Computed values

| Compound | Symmetry | System | Theory | Average volume per atom [A^3/atom] | measured |
|---|---|---|---|---|---|
| PtCo3Ti2Si2 | Pm | - | PET-OMat-S (machine-learned potential) | 13.1 | - |
| tetragonal Mo-Ga compound Mo<sub>2</sub>Ga<sub>5</sub> | No. 127 | - | SevenNet-0 (machine-learned potential) | 16.6 | - |
| orthorhombic Se1 Te1 | No. 74 | - | PET-MAD-S 1.6 (machine-learned potential) | 27.6 | - |
| CuGaO2 | Pna21 | -1.5% biaxial strain in the (100) plane | DFT-PBEsol | 11.5 | unstrained CuGaO2 (Pna21): volume = 11.90 Å³/atom (293 K, diffraction) |